DFT results

r2SCAN meta-GGA gives CsYHgBr₆ (P312) (under 2 GPa pressure) a mean electronic relative permittivity of 3.442, a long-wavelength refractive index (mean over directions) of 1.855 and a birefringence (extraordinary less ordinary index) of -0.100. DFT (PBEsol) gives Ti₆AuTe₂ (P6̄2m) a volume of 18 Å³/atom. HSE06 hybrid DFT gives SnH (P3̄m1) a calculated smallest direct gap of 0.744 eV. SevenNet-l3i5+D3(BJ) (machine-learned potential) gives Al₂Ti₄O₁₁ (P1̄) a shear modulus (Hill average) of 16.11 GPa, a Young's modulus (Hill average) of 38.78 GPa and a Poisson's ratio (Hill average) of 0.204. HSE06 hybrid DFT gives TiVB4 (P6/mmm) (remark: doubtful: it includes the strain energy of another functional's geometry) a formation energy of -1.0 eV/atom. r2SCAN-L gives CuIn₄ (Pm3̄m) a volume of 27 Å³/atom. MACE-MPA-0 (machine-learned potential) predicts that Sr₂Si₃Al (P6̄m2) has a lowest optical phonon at the zone centre (negative if imaginary) of 32.41 cm⁻¹. PET-OMAD-S (machine-learned potential) gives chalcopyrite CuInSe₂ an elastic constant C44 of 29.98 GPa, a Poisson's ratio (Hill average) of 0.350, a longitudinal speed of sound in a polycrystal of 3.871 km/s, a transverse speed of sound in a polycrystal of 1.859 km/s and an elastic Debye temperature of 215.5 K. Experiment gives it a Poisson's ratio of 0.35 (polycrystal, 295 K, from pulse-echo speeds of sound), a longitudinal speed of sound of 4.143 km/s (polycrystal, 295 K, ultrasonic pulse-echo), a transverse speed of sound of 2.1 km/s (diamond-like, literature experiment) and a Debye temperature of 243.7 K (polycrystal, from elastic constants, pulse-echo overlap sound velocities). r2SCAN meta-GGA gives VRuIrPt (Pmmm) a formation energy of -0.4 eV/atom. AM05 predicts that BeZn₅SSe₅ (Pm) (under 1 GPa pressure) has a calculated band gap of 1.7 eV. r2SCAN+rVV10 gives MgTaCo₂ (P4/mmm) (+0.8% biaxial strain parallel to (001)) a volume of 14 Å³/atom. r2SCAN meta-GGA predicts that Pt₈Pd (I4/mmm) has a calculated band gap of 0.0 eV.